Computed values

Tl₃AlF₆ (space group I4/mmm, #139) by HSE -> volume per atom 18.9 A^3/atom
SrTaO₃ (space group I4/mcm, #140) by r²SCAN -> volume per atom 13.1 A^3/atom
Y₅Ge₃ (space group P6₃/mcm, #193) by GGA-PBEsol -> volume per atom 24.3 A^3/atom
YAgS₂ (space group R-3m, #166) by r²SCAN+rVV10 -> volume per atom 21.1 A^3/atom
Ca₃ErGa₂ (space group Pmc2₁, #26) by r²SCAN -> volume per atom 27.6 A^3/atom
Cu₅Sn (space group R32, #155) by GGA-PBE -> volume per atom 13.7 A^3/atom
LiTa₂Se₄ (space group P-3m1, #164) by PBE+D3 -> volume per atom 18.9 A^3/atom
Na2HgF2 (space group I4/mmm) by r²SCAN+rVV10 -> volume per atom 16.3 A^3/atom
InGaS₂ (space group P6₃mc, #186) by r²SCAN -> volume per atom 24.9 A^3/atom
Cs3KHBr5 (space group P-62m) by r²SCAN+rVV10 -> volume per atom 34.4 A^3/atom
NaNbTeS (space group P2₁/m, #11) by r²SCAN -> volume per atom 22.4 A^3/atom
TaVH₂ (space group P2/m, #10) by r²SCAN -> volume per atom 9.1 A^3/atom
Ge₂Sb₂Te₅ (space group Cm, #8) by r²SCAN+D4 -> volume per atom 30.8 A^3/atom
CrVO4-type GaPO₄ by r²SCAN -> volume per atom 10.3 A^3/atom; vs experimental value: GaPO4 (P3121): volume 12.60 Å³/atom (173 K, diffraction)
Li₂Cd₃SnSb₄ (space group P4/mmm, #123) by r²SCAN -> volume per atom 24.5 A^3/atom
Na₄AlGe (space group Amm2, #38) by r²SCAN -> volume per atom 28.4 A^3/atom